{"compound": "xenotime O₄PYb", "method": "r2SCAN0", "length of lattice vector a [Å]": 6.801, "lattice parameter c [Å]": 5.945, "measured": "a = 6.809, c = 5.964 Å (diffraction)"}
{"compound": "CuNb₃O₈", "space_group": "P2₁/c, #14", "method": "optB86b-vdW", "enthalpy of formation [eV atom⁻¹]": -2.51}
{"compound": "F₄LiLu", "space_group": "I4₁/a, #88", "method": "r2SCAN+D3", "compression modulus [GPa]": 96, "measured": "bulk modulus = 85 GPa (tetragonal I4_1/a, Birch-Murnaghan fit to experimental P-V data)"}
{"compound": "AgBiP₂Se₆", "space_group": "R3̄, #148", "method": "HSEsol", "enthalpy of formation [eV atom⁻¹]": -0.24}
{"compound": "Li2In2GeSe6", "space_group": "Cc", "system": "on the r2SCAN+rVV10 structure", "method": "evGW0", "theoretical E_g (direct) [eV]": 2.87, "measured": "band gap = 2.3 eV"}
{"compound": "Cl₂CuO₂Sr₂", "space_group": "I4/mmm, #139", "method": "r2SCAN+D4", "enthalpy of formation [eV atom⁻¹]": -2.42}
{"compound": "MgCu2-type Zn₂Zr", "method": "r2SCAN+D3", "spin moment per Zr atom [μ_B]": 0.69}
{"compound": "LiMgO₄V", "space_group": "Cmcm, #63", "method": "r2SCANh", "enthalpy of formation [eV atom⁻¹]": -2.75}
{"compound": "zinc-blende CdS", "space_group": "F-43m", "method": "PBE", "atomic volume [A^3/atom]": 26.0, "measured": "volume = 24.81 Å³/atom (diffraction)"}
{"compound": "CuHg(SeO3)2", "space_group": "P21/c", "method": "vdW-DF2", "remark": "in its own antiferromagnetic order", "magnetic moment [Bohr magnetons per atom]": 0.00}
{"compound": "Br₂Fe", "space_group": "P3̄m1, #164", "method": "optB86b-vdW", "theoretical bandgap [eV]": 0.00}
{"compound": "α-Bi₂O₃", "space_group": "P2₁/c, #14", "method": "HSEsol", "theoretical bandgap [eV]": 3.35, "measured": "band gap = 2.85 eV (α, monoclinic)"}
{"compound": "Bi2MnTe4", "space_group": "R-3m", "method": "RPBE", "remark": "it relaxed far from the starting structure", "length of lattice vector a [Å]": 4.399, "lattice parameter c [Å]": 49.605, "measured": "a = 4.331, c = 40.915 Å (powder X-ray diffraction refinement)"}
{"compound": "vacancy-ordered double perovskite Cs2SnBr6", "space_group": "Fm-3m", "method": "revPBE", "enthalpy of formation [eV atom⁻¹]": -1.25}
{"compound": "α-IrNa₂O₃", "method": "rev-vdW-DF2", "remark": "without LO-TO splitting", "maximum zone-center phonon frequency (no LO-TO splitting) [1/cm]": 530}
{"compound": "B11 AuTi", "space_group": "P4/nmm, #129", "method": "HSE06, corrected for spin-orbit coupling", "enthalpy of formation [eV atom⁻¹]": -0.45}
{"compound": "CaNO₂Ta", "space_group": "Pmc2₁, #26", "method": "r2SCAN+D3", "theoretical bandgap [eV]": 1.97, "measured": "CaNO2Ta (Pnma): optical gap = 2.4 eV (powder, diffuse reflectance onset)"}
{"compound": "HI₃O₉Sr", "space_group": "P2₁/c, #14", "method": "r2SCAN+rVV10", "length of lattice vector a [Å]": 7.016, "b-axis lattice constant [Å]": 15.834, "lattice parameter c [Å]": 7.293, "interaxial angle β [deg]": 93.64}
{"compound": "rock-salt PbSe", "space_group": "Fm3̄m, #225", "method": "revPBE", "isotropic shear modulus [GPa]": 25.8, "polycrystalline Young's modulus E [GPa]": 64.5, "Poisson coefficient ν in the isotropic approximation": 0.250, "C11 [GPa]": 104, "C12 [GPa]": 12.3, "C13 [GPa]": 12.3, "measured": "shear modulus = 25.9 GPa (clausthalite), Young's modulus = 65.2 GPa (300 K, ultrasonic pulse-echo), Poisson's ratio = 0.28, C11 = 123.7 GPa (rock salt, 298 K), C12 = 19.8 GPa (rock salt, 195.8 K)"}
{"compound": "η-TiNi3", "space_group": "P63/mmc", "method": "r²SCAN", "isotropic shear modulus [GPa]": 108, "polycrystalline Young's modulus E [GPa]": 277, "Poisson coefficient ν in the isotropic approximation": 0.285, "C11 [GPa]": 370, "C12 [GPa]": 148, "C13 [GPa]": 124}
{"compound": "monoclinic NaS₂Sb", "method": "PBE", "enthalpy of formation [eV atom⁻¹]": -0.69}
{"compound": "CrB-type ScSi", "space_group": "Cmcm", "method": "B3LYP", "enthalpy of formation [eV atom⁻¹]": -0.75}
{"compound": "B₁₅Na", "space_group": "Imma, #74", "method": "r2SCAN+D4", "atomic volume [A^3/atom]": 7.8, "measured": "volume = 7.92 Å³/atom (diffraction)"}
{"compound": "alpha-Ti", "space_group": "P6₃/mmc, #194", "method": "B3LYP", "compression modulus [GPa]": 121, "measured": "bulk modulus = 106.4 GPa (300 K, isothermal)"}